Simulation summary

Crystal, Space group, System, Functional, Remark, Bulk modulus [GPa], observed
CdPb4SeTe4, Imm2, -, SevenNet-l3i5 (machine-learned potential), -, 33, -
Sn4SSeTe2, Cmmm, -, PET-OMAD-S (machine-learned potential), -, 49, -
NbTaGe, I4/mmm, -, HSE12s, -, 193, -
MgSn5O6, P4mm, -, MACE-MPA-0+D3(BJ) (machine-learned potential), -, 51, -
TiW2TaC4, C2/m, -, MACE-MPA-0 (machine-learned potential), -, 303, -
Cd3Hg2STe4, R3m, -, r²SCAN, -, 43, -
Lu3CP, Cmcm, -, r²SCAN, -, 100, -
Ag2IrI6, R-3, -, LDA, -, 31, -
Ir5Au, P4/mmm, -, PBEsol, -, 329, -
Zr4CuIn3, P4/mmm, -, SevenNet-0 (machine-learned potential), -, 102, -
TiNAt, Pmmn, -, rev-vdW-DF2, -, 44, -
PtCu3Al, Imm2, -, SevenNet-l3i5 (machine-learned potential), -, 154, -
MgAu5Sn, P4/mmm, -, PBEsol, -, 113, -
Ba4Pd, Pm-3m, same cell size and shape as Ba4Ni, HSE06, -, 16, -
NbCr3Al2C2, P3m1, -, SevenNet-l3i5 (machine-learned potential), -, 164, -
Sc5Zn4Al, P4/mmm, -, PBEsol, -, 83, -
Cu4MgHgSn2Se4Te4, Amm2, -, PET-OMat-S (machine-learned potential), -, 47, -
Rb2NiH4, I4/mmm, -, PBEsol, -, 15, -
molybdenum mononitride, P6_3/mmc, -, r²SCAN, -, 371, "MoN (δ, hexagonal): bulk modulus = 345 GPa"
Ba7In3O2, Cmmm, -, PBEsol, -, 34, -
Sb6TeO12, R-3, -, PBEsol, -, 32, -
Mg3Zn3Se5Te, P3m1, -, PET-OMat-S (machine-learned potential), -, 47, -
NaBaLaBr6, P3, -, r²SCAN, -, 30, -
Zr3Ga5, Pmmm, -, SevenNet-l3i5 (machine-learned potential), doubtful: it relaxed to a cell whose proportions differ from the given one's by over 8%, 104, -
Sc2In2N3F3, C2, -, PET-MAD-S 1.6+D3(BJ) (machine-learned potential), -, 119, -
AgCu2AlTe4, I-42m, -, PBEsol, -, 58, -
gadolinium gallium garnet, Ia-3d, -, r²SCAN, -, 174, bulk modulus = 169 GPa (X-ray diffraction in a diamond-anvil cell to 10.2 GPa)
Nb3Ru5Ir4, Pmmm, -, PBEsol, -, 319, -
hcp metallic lithium, -, -, PBEsol, -, 14, Li (Im-3m): bulk modulus = 11.6 GPa (isothermal)
Ag2BiSbSe4, Cmme, -, PET-MAD-S 1.6 (machine-learned potential), -, 60, -
PtFe, R-3m, -, r²SCAN, -, 217, "PtFe (P4/mmm): bulk modulus = 208.1 GPa (293 K, electromagnetic acoustic resonance)"
V3Ta2Al, P4/mmm, -, r²SCAN, -, 176, -